DFT results

Within evGW@r2SCAN, MgSiO3 [R32] is found to have a calculated smallest direct gap of 9.129 eV. In the lab, MgSiO3 (enstatite, Pbca) shows a band gap of 8.8 eV (300 K, normal-incidence specular reflectance).
strontium lanthanum lead oxide (SrLa2PbO6) [R-3] was studied in PBEsol, where its calculated smallest direct gap equals 2.897 eV.
Within DD-RSH-CAM, wurtzite AlP [P63mc] (at 1 GPa) is found to have a calculated smallest direct gap of 3.291 eV. In experiments on AlP (F-43m) at ambient pressure, the smallest direct gap is 3.6 eV (298 K).
B-O5Ta2 [C2/c] was studied in AM05, where its calculated smallest direct gap equals 3.251 eV. When O5Ta2 (Amm2) is measured, the band gap is 4.0 eV (powder, diffuse reflectance).
CsKAuBi [Ama2] was studied in GW (G0W0@r2SCAN), where its calculated smallest direct gap equals 1.696 eV.
AlPS2SeTe [P1] was studied in HSE06, where its calculated smallest direct gap equals 2.314 eV.
potassium platinum selenide (KPt2Se3) [R-3m] was studied in HSE06, where its calculated smallest direct gap equals 1.724 eV.
AsCdGaSe [R3m] (on the lattice of CdInAsSe) was studied in LMBJ, where its calculated smallest direct gap equals 0.633 eV.
Al3CuGaInO8 [R3m] (-1.5% biaxial strain in the (0001) plane, other dimensions held) was studied in HSE06, where its calculated smallest direct gap equals 1.664 eV, its energy relative to the unstrained cell equals 6.395 meV/atom and its mean in-plane stress, positive in tension equals -6.962 GPa.
Within HSEsol, Tl3TeBr [C2/m] (+3% biaxial strain in the (100) plane) is found to have a calculated smallest direct gap of 0.966 eV.
Within r2SCAN+D4, Mg3STe3Zn [R3m] (on the lattice of Cd3ZnSTe3) is found to have a calculated smallest direct gap of 1.875 eV.
AlAsGa2P2 [Imm2] was studied in r²SCAN, where its calculated smallest direct gap equals 2.160 eV.
Within r2SCAN+rVV10, C2GeN2S2 [P-1] is found to have a calculated smallest direct gap of 2.293 eV.
Within r²SCAN, scandium cadmium aluminum oxide (ScCd3AlO6) [R3m] (at 16 GPa) is found to have a calculated smallest direct gap of 1.016 eV.
strontium lead oxide (Sr2PbO4) [P2_1/m] (at 4 GPa) was studied in SCAN, where its calculated smallest direct gap equals 2.012 eV. Measurements on Sr2PbO4 (Pbam) find an optical gap of 1.75 eV (roughly, at room temperature, by diffuse reflectance, on a powder).
Within HSE06, O4SbTa [I4_1/a] is found to have a calculated smallest direct gap of 3.745 eV and a hole mass (harmonic mean over directions) of 0.999 m_e. In experiments on O4SbTa (Pna21), the band gap is 3.7 eV (powder, diffuse reflectance).
Within RS-DDH, strontium magnesium oxide (Sr5MgO6) [C2/m] (+2% biaxial strain in the (100) plane) is found to have a calculated smallest direct gap of 5.765 eV.
Within mTASK, HgNaS4Sb [I-4] (on the lattice of NaHgPS4) is found to have a calculated smallest direct gap of 3.017 eV.
calcium bismuth niobium oxide (Ca2BiNbO6) [R-3] was studied in MN12-SX, where its calculated smallest direct gap equals 3.191 eV.
Within HISS, AgH3N3C3O3Cl [R3m] is found to have a calculated smallest direct gap of 6.403 eV.
Within HSE06, Ag3PO4 [P-3m1] (+1% uniaxial strain along [11-20], other dimensions held) is found to have a calculated smallest direct gap of 2.397 eV, an energy relative to the unstrained cell of 0.543 meV/atom and a uniaxial stress, positive in tension of 1.193 GPa.
Within HSE06, Ge3O8Sn [P2/m] is found to have a calculated smallest direct gap of 3.298 eV.
Within r²SCAN, PdSeO4 [C2/c] is found to have a calculated smallest direct gap of 1.840 eV.
Within HSE06, molybdenum nitride (MoN2) [P-6m2] is found to have a calculated smallest direct gap of 1.768 eV.